Calculated properties

Ni₂Si [P-62m, #189] by LDA → atomic volume 10.4 Å^3/atom; vs experiment: Ni2Si (P63/mmc): volume = 10.51 Å³/atom (diffraction)